formula	space group	case	method	remark	result	measured
Al$_3$InP$_2$As$_2$	P1, #1	-	GFN1-xTB (tight binding)	-	volume 22.5 Å³ per atom	-
sulfohalite (Na$_6$S$_2$O$_8$FCl)	-	substitutional Pb impurity at the Na site, substitution level 1/12	HSE03	-	calculated energy of the lowest unoccupied state relative to the highest occupied state 0.000 eV	-
ScN	I4/mmm	Si substituting for N, under -3% of biaxial strain in the (001) plane, 1 in 16	PBE	-	substitutional energy 7.96 eV	-
Sn2SSe	R-3m	(11-20) surface, 6.3 Å film	PET-MAD-S 1.6 (machine-learned potential)	-	surface formation energy 0.54 J m⁻²	-
In$_4$Ga$_2$Se$_5$S	Cm, #8	2D slab, 2-layer	LDA	-	calculated E$_g$^dir 1.024 eV	-
SnSi$_7$C$_8$	Cm, #8	substitutional N impurity at the C site (site 8 of 8), 6.25% N doping	r²SCAN	-	lattice parameter a 21.22 Å; b lattice parameter 3.134 Å; lattice parameter c 5.438 Å; ⟨d⟩ from the doped site to its 4 NNs 1.950 Å; volume change per atom -0.434 %	-
In2GaTe3	Immm	neutral Te vacancy (site 1 of 2), 30-atom cell, from the pure elements	MACE-MPA-0 (machine-learned potential)	-	formation enthalpy 1.14 eV	-
Bi$_3$Ni$_3$S$_8$	R$\bar{3}$m, #166	-	PBE	-	calculated electronic band gap 0.00 eV	-
W$_2$Ti$_2$C$_3$Si	P$\bar{3}$m1, #164	-	rev-vdW-DF2	doubtful: it includes the strain energy of another functional's geometry	ΔH$_f$ -0.52 eV per atom	-
C15 TiCo2	Fd-3m	Pd substituting for Co, 1 in 16	r²SCAN	-	mean density of states in a window of roughly ±0.4 eV centred on E$_F$ 1.327 states/eV per atom	-
MgZnO2	R-3m	Ga substituting for Zn, under +1% of biaxial strain in the (0001) plane ({111} on the underlying cubic axes), 1 in 7	PBEsol+U	-	calculated largest gap near E$_F$ 2.100 eV; calculated energy of the lowest unoccupied state relative to the highest occupied state 0.000 eV	MgZnO2 (alloy, P63mc): band gap 4.5 eV (film)
L21 ScCu$_2$In(110) surface	-	slab thickness = 11.2 Å	PBEsol	-	work function φ 4.11 eV	-
Fe$_3$Ni$_2$(100) surface	C2/m, #12	slab thickness = 11.6 Å	PBEsol	doubtful: it includes the strain energy of another functional's geometry	surface formation energy 2.76 J m⁻²	-
nickel disilicide (NiSi$_2$)	-	film, in (111) orientation,, t ≈ 12 Å, outermost Si atoms replaced with Cu	rSCAN	-	work function φ 4.24 eV	-
Ru2Fe4Co5Ni	I4/mmm	-	PET-OMat-S (machine-learned potential)	-	Debye temperature (elastic) 390.5 K	-
Ta$_2$NbGe$_6$	-	film, in (001) orientation,, film thickness ca. 14 Å, {0001} surface in the underlying hexagonal setting, W substitution at the outermost Ta positions	optB86b-vdW	-	work function φ 4.80 eV	-
iron triantimonide (FeSb$_3$)	Im$\bar{3}$, #204	substitutional Bi impurity at the Sb site, substitution level 1/24	PBE	-	mean density of states in a window of roughly ±0.4 eV centred on E$_F$ 0.726 states/eV per atom; spin polarization ratio near the Fermi energy -60.16 %; net spin magnetization integrated over the cell 7.465 μ_B; highest spin magnetic moment among all atomic sites 0.925 μ_B	-
γ-zirconium monohydride	-	-	PBEsol	-	mean density of states in a window of roughly ±0.4 eV centred on E$_F$ 0.555 states/eV per atom	-
Ge$_5$Si$_2$C	P3m1, #156	-	PBE	-	mean density of states in a window of roughly ±0.4 eV centred on E$_F$ 0.099 states/eV per atom	-
Si$_3$Ge$_2$C$_3$	Cmm2, #35	-	SCAN	-	ΔH$_f$ 0.36 eV per atom	-
WMoSi$_4$	Cmmm, #65	-	PBE	-	lattice parameter a 4.559 Å; b lattice parameter 7.871 Å; lattice parameter c 4.559 Å; crystal density 7.961 g/cc; mean NN distance 2.608 Å; minimum distance between any two atoms 2.598 Å	-
Zr$_2$SnSiO$_8$	I$\bar{4}$m2, #119	-	PBE	-	static k value 36.6	-
NiCuAl	P3m1, #156	-	EAM (force field)	doubtful: it relaxed to a cell whose proportions differ from the given one's by over 8%	B$_0$ 67 GPa	-
niobium monoarsenide (NbAs)	I4$_1$md, #109	-	TPSS	-	calculated electronic band gap 0.00 eV	band gap 0 eV (a metal, no gap)
In$_5$P$_3$As$_2$(100) surface	I$\bar{4}$m2, #119	slab thickness = 8.6 Å	WC	-	ionization potential (IP) 4.97 eV	-
CdZnO$_2$	Pmc2$_1$, #26	-	PBEsol	-	ΔH$_f$ -1.25 eV per atom	-
MoSSe	P$\bar{6}$m2, #187	substitutional Sb impurity at the Se site, +2% (0001) epitaxial strain, dopant fraction 1/8	rev-vdW-DF2	-	lattice parameter a 3.275 Å; lattice parameter c 12.76 Å; ⟨d⟩ from the doped site to its 3 NNs 2.781 Å; volume change per atom 1.257 %	-
Sc2PtCdZn2	Amm2	-	PBE	-	mean density of states in a window of roughly ±0.4 eV centred on E$_F$ 0.749 states/eV per atom	-
CrMo	Pm$\bar{3}$m, #221	-	WC	doubtful	mean density of states in a window of roughly ±0.4 eV centred on E$_F$ 0.690 states/eV per atom; mixing energy relative to Cr and Mo in the Im$\bar{3}$m structure 60.18 meV atom⁻¹	-
W$_2$S$_3$Se	P3m1, #156	substitutional I impurity at the Se site, substitution level 1/4	r²SCAN	-	calculated largest gap near E$_F$ 0.668 eV; calculated energy of the lowest unoccupied state relative to the highest occupied state 0.000 eV	-
MnBi$_2$Te$_4$	R$\bar{3}$m, #166	substitutional Cl impurity at the Te site (next to 3 Mn), substitution level 1/16	PBE+D3(BJ)	doubtful: the moment doesn't fit the electron count, so bands are partly filled on this k-mesh	net spin magnetization integrated over the cell 19.23 μ_B; highest spin magnetic moment among all atomic sites 4.175 μ_B	-
TaMoS$_2$Se$_2$	P3m1, #156	substitutional Sb impurity at the Se site (next to 3 Mo), substitution level 1/8	SCAN	doubtful	mean density of states in a window of roughly ±0.4 eV centred on E$_F$ 0.506 states/eV per atom	-